GGA-PBE gives Ni (Fm-3m) a lattice constant a of 3.516 Å, a density of 8.965 g/cm³, a mean distance to the nearest neighbour of 2.487 Å and a shortest distance from Ni to another atom of 2.487 Å. Measurements on Ni (Fm-3m) find a = 3.524 Å (fcc) and a density of 8.9 g/cm³ (fibre).

MACE-MPA-0 (machine-learned potential) gives In2GaSb3 (I-4m2) a formation energy of -0.13 eV/atom.

GGA-PBE predicts that In2TeS (Fmmm) has a formation energy of -0.33 eV/atom.

GGA-PBEsol gives cubic iron (Fe) (Fm-3m) (spins alternating (001) planes) (remark: doubtful) a magnetic moment of 0.00 μB/atom. Measurements on Fe (Im-3m) find a saturation moment per atom of 2.2 μB (bulk).

DFT-LDA predicts that trigonal Ti$_2$Si$_3$C$_5$ (P3m1) (-1% uniaxial strain along [0001]) has an energy relative to the unstrained cell of 1.103 meV/atom and a uniaxial stress, positive in tension of -3.178 GPa.

GGA-PBE predicts that TiHfCN (P4/mmm) (-1% biaxial strain in the (001) plane) (remark: without LO-TO splitting) has a highest zone-center phonon of 604 cm-1.

GGA-PBE gives paraelectric lithium niobate a volume of 10.9 Å³/atom. When it is measured, the volume is 10.29 Å³/atom (diffraction).

SevenNet-l3i5 (machine-learned potential) gives Sc5AlN6 (C2/m) (+1% biaxial strain in the (001) plane) an energy relative to the unstrained cell of 3.045 meV/atom and a mean in-plane stress, positive in tension of 4.347 GPa.